formula  case  theory  electron effective mass m* [m0]  measured
corundum-type Ga$_{2}$O$_{3}$  -0.8% biaxial strain in the (0001) plane  GGA-PBEsol  0.23  Ga2O3 (alpha (corundum, rhombohedral), R-3c): electron mass = 0.297 m_e (film, in the basal plane, infrared ellipsometry)